Calculated properties

PBEsol+SOC run on Mg5PdAl (P4/mmm) finished: DOS within ~0.2 eV of E_F = 0.335 states/eV per atom
HSE06 run on Mo2BSi (P63/mmc), on the lattice of Mo2BGe finished: DOS within ~0.2 eV of E_F = 0.384 states/eV per atom
r2SCAN run on Ta2Nb2V2AsP5 (Cm) finished: theoretical E_g = 0.00 eV
HSEsol run on NaZnAsO4 (I-4), -1% uniaxial strain along [100] finished: theoretical direct gap E_g,dir = 5.147 eV
HSE06 run on Ca2PdPt3 (R-3m) finished: DOS within ~0.4 eV of E_F = 0.456 states/eV per atom
r²SCAN+D4 run on AgCd2GaO4 (Pmn21) finished: theoretical direct gap E_g,dir = 0.571 eV
PBEsol run on theta-Al2O3, -0.5% uniaxial strain along [010] finished: strain energy per atom = 0.254 meV per atom, σ_uniaxial (tensile > 0) = -1.736 GPa
r2SCAN run on rock-salt TiC, -1% uniaxial strain along [111] finished: a = 4.320 Å, mass per unit volume = 4.933 g/cm3, average nearest-neighbour interatomic distance = 2.160 Å, minimum distance from C to its nearest neighbors = 2.160 Å, maximum first-shell bond length around carbon = 2.160 Å, mean transverse strain ε_trans = 0.231 %; vs experimental value: unstrained TiC (Fm-3m): a = 4.327 Å; unstrained TiC (cubic, Fm-3m): density 4.938 g/cm³
r2SCAN run on Ag2CuSbO4 (P1) finished: ΔH_f = -0.67 eV/atom
PET-OMAD-S (machine-learned potential) run on Hg7S2Se3Te2 (R3m), on the lattice of Cd7S2Se3Te2 finished: lowest zone-center optical phonon frequency (negative if imaginary) = 10.26 1/cm
HISS run on LaScGa2 (P4/mmm) finished: elastic modulus C13 = 48.66 GPa, elastic modulus C33 = 124.5 GPa, elastic modulus C44 = 60.72 GPa, Hill-averaged Poisson ratio = 0.250
PET-OMAD-S+D3(BJ) (machine-learned potential) run on HgZn3STe3 (R3m) finished: lowest zone-center optical phonon frequency (negative if imaginary) = 15.80 1/cm
PET-OMAD-S (machine-learned potential) run on MoV2C2 (R-3m) finished: polycrystalline shear modulus in the Voigt-Reuss-Hill approximation = 119.6 GPa, Hill-averaged Young's modulus = 308.4 GPa, elastic modulus C11 = 434.6 GPa, elastic modulus C12 = 122.0 GPa, elastic modulus C13 = 167.8 GPa, elastic modulus C33 = 411.0 GPa
PET-OMat-S (machine-learned potential) run on β-NiMn, +1.6% uniaxial strain along [110] finished: lowest zone-center optical phonon frequency (negative if imaginary) = 235.8 1/cm
MACE-MPA-0 (machine-learned potential) run on FeCd2Ag (P4/mmm) (remark: without LO-TO splitting) finished: highest phonon wavenumber at q = 0 (without LO–TO splitting) = 182 1/cm
PET-MAD-S 1.6 (machine-learned potential) run on Ba3La (P4/mmm) finished: polycrystalline shear modulus in the Voigt-Reuss-Hill approximation = 6.01 GPa, Hill-averaged Young's modulus = 15.12 GPa, elastic modulus C11 = 13.00 GPa, elastic modulus C12 = 7.00 GPa, elastic modulus C13 = 10.18 GPa, elastic modulus C33 = 16.75 GPa